Formula & Space group & Method & D$_{calc}$ [g/cm³] & Average nearest-neighbor distance [Å] & Lattice constant a [Å] & Average nearest-neighbor distance at the 6-coordinate Mo site [Å] & experiment \\
\hline
Cs2MoCl6 & Fm-3m & PBEsol & 3.613 & 2.647 & 10.18 & 2.373 & a = 10.212 Å (293 K, diffraction) \\